First-principles data

ordered In0.5Ga0.5P0.75As0.25 [Pm]; r²SCAN; V/N 23.6 Å^3/atom
ScTaPt4Ga2 [P-6m2], at 9 GPa; HSE12s+SOC; V/N 15.8 Å^3/atom
A15 IrCr3, biaxial ε∥ = +1.5%, (001) plane; r²SCAN+rVV10; V/N 12.4 Å^3/atom; vs expt.: unstrained IrCr3 (Pm-3n): volume 12.71 Å³/atom (diffraction)
Ni10RhCo [I4/mmm]; MACE-MPA-0 (machine-learned potential); V/N 11.3 Å^3/atom
C10H14MgN4O8 [P-1], at 3 GPa; rVV10; V/N 8.2 Å^3/atom; vs expt.: C10H14MgN4O8 (P-1) at ambient pressure: volume 9.69 Å³/atom (293 K, diffraction)
Sn3Gd [P4/mmm], uniaxially strained by -1% along [110]; CHGNet 0.3.0 (machine-learned potential); V/N 26.3 Å^3/atom; vs expt.: unstrained Sn3Gd (Pm-3m): volume 25.46 Å³/atom (diffraction)
ordered Hf0.5Zr0.5Ag4 [C2/m]; r²SCAN; V/N 18.0 Å^3/atom
Al6Ti5 [Cmmm]; GGA-PBEsol; V/N 16.0 Å^3/atom
Pt2Al [Pmma], +1.5% biaxial strain in the (001) plane; MEAM (force field); V/N 14.7 Å^3/atom
CO2 (carbon dioxide) [Pnma], at 3 gigapascals; r²SCAN+D3(BJ); V/N 11.7 Å^3/atom; vs expt.: CO2 (Pa-3) at ambient pressure: volume 14.82 Å³/atom (150 K, diffraction)
ordered SnS0.2Te0.8 [R3m], biaxial ε∥ = +3%, (11-20) plane; SevenNet-l3i5 (machine-learned potential); V/N 32.6 Å^3/atom
CsIBr6 [R-3]; LDA; V/N 31.4 Å^3/atom
ordered Hf1.5Zr2.5Zn [Amm2]; r²SCAN; V/N 21.1 Å^3/atom
ordered Sr0.5Ca0.5B2C2 [P4/mcc]; GGA-PBEsol; V/N 11.0 Å^3/atom
AlFe14Mn [Cmmm], uniaxially strained by +0.5% along [001]; GGA-PBEsol; V/N 11.0 Å^3/atom
Al3Ag2Sr [P6/mmm]; PET-OMat-S (machine-learned potential); V/N 20.6 Å^3/atom
CdAlHg6Ca8 [Cmmm]; GGA-PBEsol; V/N 25.7 Å^3/atom
Hf3Co3GeSi2 [P-6]; GGA-PBEsol; V/N 14.2 Å^3/atom
Ni8W [I4/mmm], uniaxially strained by -2.4% along [100]; N12; V/N 10.8 Å^3/atom
ordered Sn0.4Ge0.6S0.2Se0.8 [R3m], biaxial ε∥ = -1.2%, (10-10) plane; MACE-MPA-0 (machine-learned potential); V/N 24.4 Å^3/atom
Mo4WNb3 [P4/mmm]; GGA-PBEsol; V/N 16.1 Å^3/atom
AsS2 [R-3m]; HSE06+D3(BJ); V/N 19.1 Å^3/atom
Ga2Pt4ZrMg [Amm2], biaxial ε∥ = +1%, (001) plane; r²SCAN; V/N 16.6 Å^3/atom
Al16MgCa3 [Pm]; GGA-PBEsol; V/N 19.9 Å^3/atom